| formula | space group | system | method | remark | result | experiment |
|---|---|---|---|---|---|---|
| ordered CdS0.8Se0.2 | No. 82 | neutral cadmium-site vacancy (next to 4 S), 30-atom cell, from the pure elements | PBEsol | doubtful | formation enthalpy 4.01 eV | - |
| YbNiGa | Pnma | - | r2SCAN | - | atomic volume 17.4 A^3/atom | - |
| (110) MgRuCoGe surface | No. 216 | 14.6 Å film | HSE06 | - | vacuum work function 4.11 eV | - |
| Pb2CdSnTe4 | P4mm | neutral Sn-on-Pb antisite (site 2 of 2), 32-atom cell | r2SCAN+SOC | - | DOS near EF (about ±0.4 eV) 0.138 states/eV per atom | - |
| SnGe9Si6 | R3m | - | HSE06 | - | calculated largest energy gap near the Fermi level 0.793 eV; calculated HOMO-LUMO gap 0.793 eV | - |
| (001) Ti4VN4 surface | No. 87 | 4.2 Å film | PBEsol+DMFT | - | largest paramagnetic-state d-shell local moment at long times 0.837 μB; largest instantaneous d-shell magnetic moment 2.047 μB; mass enhancement factor 1.614 | - |
| La3Ni8Au | No. 8 | neutral lanthanum-site vacancy (next to 4 La and 12 Ni), 36-atom cell | r2SCAN+SOC | - | DOS near EF (about ±0.4 eV) 0.800 states/eV per atom | - |
| Ca8Rh | No. 225 | - | PBEsol | - | calculated E_gap 0.00 eV | - |
| (11-20) ZrTa2WC4 surface | No. 160 | 7.9 Å film | HSE06 | - | DOS near EF (about ±0.2 eV) 0.299 states/eV per atom | - |
| HfS3 | No. 11 | - | TASK | - | electron effective mass m* 0.66 mₑ | - |
| Sc2FeAu | No. 123 | neutral iron-site vacancy, 32-atom cell, from the pure elements | r2SCAN | - | formation enthalpy 0.28 eV | - |
| BaSr2Fe2O6 | I4/mmm | (101) surface, 7.6 Å film | LDA | not the ground state; doubtful: it includes the strain energy of another functional's geometry | surface energy per unit area 1.12 J/m² | - |
| (100) Pt2CuGa surface | No. 139 | 4.0 Å film | HISS+SOC | doubtful | DOS near EF (about ±0.2 eV) 0.328 states/eV per atom | - |
| PbCl2 | - | film with its surfaces parallel to the (001) planes, about 9 Å thick | HSE06@PBE | - | calculated E_gap 4.38 eV | - |
| VSnS2Se2 | P-3m1 | Cr substituting for V, 1 in 4 | MS0 | - | DOS near EF (about ±0.4 eV) 0.243 states/eV per atom; electron spin polarization in an energy window around EF 66.69 %; total magnetic moment per cell 5.277 μB; maximum atom-resolved spin moment 2.903 μB | - |
| ordered Sr0.2Ca0.8S | No. 12 | - | HSE06 | - | atomic volume 24.0 A^3/atom | - |
| PbAl2SnO6 | No. 38 | - | PBEsol | - | E_f -2.15 eV/atom | - |
| AlGa2Si3P3 | Cm | - | HSE06 | - | calculated E_gap 1.70 eV | - |
| Hf2Zr2S5Te3 | Pm | sheet, 2 layers | r2SCAN+D3(BJ) | - | DOS near EF (about ±0.2 eV) 0.103 states/eV per atom | - |
| ordered Y4Ge2.5Sn0.5 | No. 82 | - | r2SCAN | - | E_f -1.00 eV/atom | - |
| Hf3Zr2CN4 | No. 139 | - | HSE06 | - | calculated E_gap 0.00 eV | - |
| Ga2Se2S3 | No. 8 | - | HSE06 | - | average nearest-neighbor distance around S (CN = 3) 2.391 Å | - |
| Cs2AuBi | No. 63 | phosphorus dopant on a bismuth site, 1 in 8 | B1WC | - | calculated largest energy gap near the Fermi level 1.616 eV; calculated HOMO-LUMO gap 1.616 eV | - |
| CaZnIn | No. 157 | neutral zinc-site vacancy, 27-atom cell, from the pure elements | LDA | doubtful: it includes the strain energy of another functional's geometry | formation enthalpy 1.12 eV | - |
| SiC | No. 156 | rhodium dopant on a silicon site (site 5 of 5), 1 in 20 | r2SCAN | - | lattice parameter a 3.090 Å; lattice constant c 12.65 Å; average nearest-neighbor distance at the 4-coordinate dopant site 2.006 Å; change in cell volume per atom 1.283 % | - |
| MgY2Ag | - | film with its surfaces parallel to the (110) planes, about 10 Å thick, with Au for the outermost Ag | optB88-vdW | - | DOS near EF (about ±0.2 eV) 1.044 states/eV per atom | - |
| Sr2Sb2O2S3 | No. 12 | nitrogen dopant on a sulfur site (10-fold site), 1 in 9 | HSE06 | - | calculated largest energy gap near the Fermi level 1.202 eV; calculated HOMO-LUMO gap 0.000 eV | undoped Sr2Sb2O2S3 (P21/c): band gap 2.44 eV (powder, diffuse reflectance) |
| ordered Cd0.25Zn0.75S0.75Te0.25 | No. 8 | neutral zinc-site vacancy (site 1 of 3), 32-atom cell | r2SCAN | - | mean radial displacement of the defect's first coordination shell (positive outward) 0.052 Å; largest host-atom relaxation distance 0.221 Å | - |
| Ca2SnSe4 | No. 65 | neutral tin self-interstitial, 28-atom cell | HSE06 | - | calculated largest energy gap near the Fermi level 0.561 eV; calculated HOMO-LUMO gap 0.000 eV | - |
| ordered Ba2Cu2Te0.5S0.5Se2 | No. 2 | - | PBEsol | doubtful: it relaxed to a cell whose proportions differ from the given one's by over 8% | atomic volume 24.9 A^3/atom | - |
| Ga3N2P | No. 156 | indium dopant on a gallium site (next to 1 N), 1 in 12 | BEEF-vdW | doubtful: it includes the strain energy of another functional's geometry | energy of substitution 1.73 eV | - |
| ordered MgAg2Sn0.5Ge0.5Se4 | No. 5 | - | PET-MAD-S 1.6 (machine-learned potential) | - | E_f -0.57 eV/atom | - |